Computed values

Task: estimate the hybrid DFT (HSE06) result for K2Cu2GeS4 (I222).
Answer: volume 23 Å³ per atom

Q: What does r2SCAN+U give for Mn2HF3 (P-421m)?
A: The volume is 13 Å³ per atom.

Q: What does DFT (r2SCAN) give for La2Cu2Br (P-6m2) (nonmagnetic calculation)?
A: The volume is 26 Å³ per atom.

Task: estimate the DFT (r2SCAN) result for KLa2NbO6 (P21/c).
Answer: volume 15 Å³ per atom

Q: What does DFT (r2SCAN) give for Ti2S3 (R-3) (no spin)?
A: The volume is 18 Å³ per atom.

Task: estimate the DFT (r2SCAN) result for V2MnB2 (P4/mbm).
Answer: volume 9 Å³ per atom

Task: estimate the r2SCAN+rVV10 result for CsSbI6 (C2/c).
Answer: volume 43 Å³ per atom

Q: What does r2SCAN+U give for LiCuVF7 (C2)?
A: The volume is 11 Å³ per atom.

Experimentally, LuSF (R-3m) has a volume of 18.72 Å³/atom (diffraction).
Task: estimate the r2SCAN+rVV10 result for LuSF (P63/mmc).
Answer: volume 18 Å³ per atom

Task: estimate the r2SCAN+rVV10 result for ZrTaTe (P4/nmm) (nonmagnetic calculation).
Answer: volume 23 Å³ per atom

Task: estimate the DFT-PBE result for BaPbVI6 (R3).
Answer: volume 47 Å³ per atom

Task: estimate the DFT (r2SCAN) result for PdV2S4 (I-4m2).
Answer: volume 17 Å³ per atom

Q: What does DFT (r2SCAN) give for TcMnAs (P-62m)?
A: The volume is 15 Å³ per atom.

Task: estimate the r2SCAN+rVV10 result for LaZrSb (P4/nmm).
Answer: volume 28 Å³ per atom

Task: estimate the DFT (r2SCAN) result for ZrTiHgZn (F-43m).
Answer: volume 19 Å³ per atom

Experiment gives CoCr2O4 (Fd-3m) a volume of 10.34 Å³/atom (diffraction).
Task: estimate the r2SCAN+rVV10 result for spinel CoCr2O4 (Fd-3m).
Answer: volume 10 Å³ per atom

Q: What does DFT (r2SCAN) give for Sr3Al2Ge2 (Immm)?
A: The volume is 28 Å³ per atom.

Q: What does r2SCAN+rVV10 give for RaAg2S2 (I41/amd)?
A: The volume is 28 Å³ per atom.

Task: estimate the DFT (r2SCAN) result for Os2FeSn (Fm-3m).
Answer: volume 15 Å³ per atom

In experiments on UNiGa (P-62m), the volume is 17.32 Å³/atom (diffraction).
Task: estimate the DFT (r2SCAN) result for UNiGa (P-62m).
Answer: volume 17 Å³ per atom

Task: estimate the r2SCAN+U result for SrMnCl4 (I41/a).
Answer: volume 26 Å³ per atom

Q: What does DFT (r2SCAN) give for TaMnCo2 (P4/mmm)?
A: The volume is 13 Å³ per atom.

Task: estimate the r2SCAN+rVV10 result for Rb2Na3TlSe4 (P42/mcm).
Answer: volume 31 Å³ per atom

Q: What does DFT (r2SCAN) give for TlPbBi2 (P-6m2)?
A: The volume is 36 Å³ per atom.

Q: What does DFT (r2SCAN) give for SrRhSn (P4/nmm)?
A: The volume is 26 Å³ per atom.

Task: estimate the DFT (r2SCAN) result for TiMo2C3 (P63/mmc).
Answer: volume 10 Å³ per atom

Task: estimate the DFT-PBE result for Rb6Cu2F9 (Cm).
Answer: volume 22 Å³ per atom

In experiments on Na2SrP4O12 (P4/nbm), the volume is 12.74 Å³/atom (diffraction).
Q: What does hybrid DFT (HSE06) give for Na2SrP4O12 (C2)?
A: The volume is 16 Å³ per atom.

Q: What does DFT (r2SCAN) give for V4WGaC4 (P-6m2) (nonmagnetic calculation)?
A: The volume is 10 Å³ per atom.

Task: estimate the DFT (r2SCAN) result for GdInF6 (P21/m).
Answer: volume 12 Å³ per atom

Q: What does DFT (r2SCAN) give for Tm5Al3 (I4/mcm)?
A: The volume is 25 Å³ per atom.

Task: estimate the r2SCAN+rVV10 result for KAuBr2 (Pnma).
Answer: volume 30 Å³ per atom